First-principles data

formula, symmetry, system, method, result, measured
CaCuN, P42/mmc, -, r2SCANh, volume 15.1 Å³/atom, -
Na2PbBr4, Fd-3m, -, r2SCAN+rVV10, volume 33.2 Å³/atom, -
LuBaTlF6, P-6, -, r2SCAN, net moment 0.00 μB/atom, -
CoCd2BaO5, I4/mcm, -, r2SCAN, energy of formation -1.50 eV/atom, -
YbPO4, I4_1/a, -, "the Hubbard-I limit (on PBEsol, with multiplets scaled to measurement)", charge-transfer energy from the filled bands to the 4f shell 3.7 eV; valence of the lanthanide in the Hubbard-I limit 3, -
Ag4SrSi2, Cmmm, -, r2SCAN, net moment 0.00 μB/atom, -
AuCuNa4As2, C2/m, -, r2SCAN, energy of formation -0.54 eV/atom, -
U2Ce3O10, R-3m, -, r2SCAN+U, density 8.64 g/cm³; energy above competing phases 27 meV/atom; states at Fermi level 0.49 per eV per atom, -
Ti4NbOs2Cu, P4/mmm, -, LDA, energy of formation -0.36 eV/atom, -
MnCuF5, P-1, -, r2SCAN, largest atomic moment 3.19 μB; magnetisation 0.40 T; lead of parallel spins over the best other order -43.8 meV per magnetic atom, -
Lu2Ba2S5, Cmc2_1, -, HSE06, calculated band gap 2.27 eV, -
CrVO5P, C2/c, -, r2SCAN+rVV10, volume 10.8 Å³/atom, -
AlLuO3, P6_3/mmc, -, PBE, density 7.15 g/cm³; energy above competing phases 73 meV/atom; cohesive energy 6.60 eV/atom, "AlLuO3 (perovskite, Pnma): density 8.34 g/cm³ (single crystal)"
VIrO4, Pc, -, r2SCAN, energy of formation -1.79 eV/atom, -
OsRbCl6, R-3, -, HSE06, volume 30.2 Å³/atom, -
V5O6, C2/m, -, r2SCAN+U, largest atomic moment 2.10 μB; magnetisation 0.00 T; lead of parallel spins over the best other order -234.6 meV per magnetic atom, -
PdRb2I5, C2/m, -, r2SCAN+rVV10, density 4.60 g/cm³; energy above competing phases 18 meV/atom; cohesive energy 2.63 eV/atom, -
RbRuBrF5, P21/m, transition: Néel, r2SCAN+rVV10 fit to orders, mean-field Néel temperature by the fit to orders 253 K; Curie-Weiss temperature by the fit to orders -374 K, -
Ba4Gd2Co2O11, Cm, -, r2SCAN, density 6.03 g/cm³; cohesive energy 5.62 eV/atom, -
CNBr, Pmmn, -, HSE06+D3, calculated least direct gap 6.48 eV; density 2.63 g/cm³, density 2.015 g/cm³ (293 K)
AgMn2GaSe4, Pmn21, -, r2SCAN+rVV10, density 5.10 g/cm³; energy above competing phases 13 meV/atom; cohesive energy 3.70 eV/atom, -
InAuZr, F-43m, -, PBE, volume 23.0 Å³/atom, -
PdCuSe2, Pmna, -, r2SCAN, energy of formation -0.26 eV/atom, -
Cs2HfW3O12, R-3m, -, r2SCAN, energy of formation -2.64 eV/atom, -
SmGa4, I4/mmm, -, PBEsol with Hubbard-I f levels, "calculated gap in the Hubbard-I limit, where it is zero or a 4f level sets it 0.0 eV", -
Cu(IO3)(OH), Pnma, -, r2SCAN, energy of formation -0.60 eV/atom, -
LiNi2F6, P42/mnm, -, r2SCAN, volume 10.2 Å³/atom, -
Nb5UB4, P4/m, -, PBE, net moment 0.00 μB/atom, -
InAuTe2, Pna2_1, -, r2SCAN+rVV10, net moment 0.00 μB/atom, -
BaMnGa, P4/nmm, -, "LDA, by a search for non-collinear orders", net moment with spins free to turn 0.00 μB per formula unit, -
Sn2RhMgBa2, P4/nmm, -, r2SCAN, shear modulus 8 GPa; Young's modulus 22 GPa, -
CuTe2Br, P2_1/c, -, r2SCAN+D4, volume 29.3 Å³/atom, volume 28.44 Å³/atom (diffraction)